DFT results

With PBEsol, we obtain for the (110) surface of BaGeP2 (I-42d) (20.3 Å film) an ionization energy of 3.71 eV. Calculations on the (100) facet of SrRu2SiP (No. 107) (6.2 Å thick layer) with r2SCAN yield a surface energy γ of 1.84 J/m2. Calculations on BaGa4O7 (No. 176) with r2SCAN-L yield a computed energy gap of 3.29 eV. With SevenNet-l3i5 (machine-learned potential), we obtain for Bi substituting for Zr (4-fold site) in Zr3TiO8 (Fmm2) (1 in 6) an energy of substitution of 7.34 eV. Calculations on laurionite-type BaHOCl with HSE12 yield a computed energy gap of 7.11 eV. With HSE06, we obtain for the (10-10) facet of Mg5Bi (No. 155) (9.6 Å thick layer) an electron work function of 3.49 eV. Calculations on Al-site B in ZnAlSiN3 (No. 1) (sublattice concentration 1/6) with r2SCAN yield a unit-cell parameter a of 4.929 Å, a cell length b of 5.316 Å, a c-axis length of 5.317 Å, a mean dopant–neighbour distance over the 4 closest atoms of 1.653 Å and a change in cell volume per atom of -2.803 %. Calculations on the (100) facet of WRu3 (No. 139) (9.5 Å thick layer) with r2SCAN+SOC yield a surface energy γ of 3.29 J/m2. Calculations on the (010) facet of Ir2Al8Ge (No. 12) (21.4 Å thick layer) with r2SCAN+SOC yield an electron work function of 4.38 eV. With vdW-DF, we obtain for the (101) facet of Li6S2Se (No. 139) (11.9 Å thick layer) an EA of 1.40 eV. Calculations on Ca-site Na in 6R-calcium disilicide (sublattice concentration 1/8) with r2SCAN yield a unit-cell parameter a of 3.850 Å, a c-axis length of 30.77 Å, a mean dopant–neighbour distance over the 7 closest atoms of 3.071 Å and a change in cell volume per atom of 0.432 %. With PBEsol, we obtain for a (11-20) slab of NaTiS2 (sodium titanium disulfide) (approximately 10 Å thick, with K on the outermost Na sites) an avg. NN distance r_NN of 2.466 Å, a thickness d from the bottommost to the topmost atom of 9.989 Å and a substituent–host nearest-neighbor distance in the film of 3.161 Å. With HSE06, we obtain for a (001) slab of Ni4Al (approximately 7 Å thick, with In on the outermost Al sites) (remark: doubtful: the cells may be in different spin or electronic states, so their differences needn't come from the stated change) a magnetization M of 0.59 μ_B/atom. With HSE06, we obtain for ZrNbN2 (No. 186) a DOS near E_F (about ±0.4 eV) of 0.339 states/eV per atom. Calculations on MgPd3P (No. 11) with optB86b-vdW yield a DOS near E_F (about ±0.2 eV) of 0.427 states/eV per atom. Calculations on the (100) facet of UPS (No. 129) (3.7 Å thick layer) with LDA+SOC yield a magnetization M of 0.74 μ_B/atom. Calculations on ScAuSnS2Se (No. 63) with r2SCAN yield a direction-averaged hole mass m_h (harmonic mean) of 0.334 mₑ. With HSE06, we obtain for AgSn (I4/m) a DOS near E_F (about ±0.2 eV) of 0.316 states/eV per atom. Calculations on NaCl-type sodium hydride with PBEsol yield a bulk elastic modulus of 24 GPa. In the lab, NaH (Fm-3m) shows a bulk modulus of 19.4 GPa (powder, high-pressure X-ray diffraction). Calculations on Se-site Bi in Ag3TeSe3Br (No. 160) (sublattice concentration 1/12) with r2SCAN yield a total spin magnetic moment of the cell of 1 μB and a maximum atom-resolved spin moment of 0.343 μB. With HSE06, we obtain for P substituting for N (site 2 of 5) in In3Ga3N5As (P3m1) (1 in 20) an energy of substitution of 0.93 eV. Calculations on a neutral Pt interstitial in Y3PtAuAgIn3 (No. 143) (27-atom supercell, elemental reference states) with r2SCAN yield a defect formation enthalpy ΔH_f of 0.95 eV. Calculations on the (110) facet of Ga2GeSe (No. 122) (4.0 Å thick layer) with r2SCAN yield a computed energy gap of 1.69 eV. With BEEF-vdW, we obtain for Sn-site As in Y2ZnSn (No. 2) (sublattice concentration 1/8) a DOS near E_F (about ±0.4 eV) of 0.930 states/eV per atom.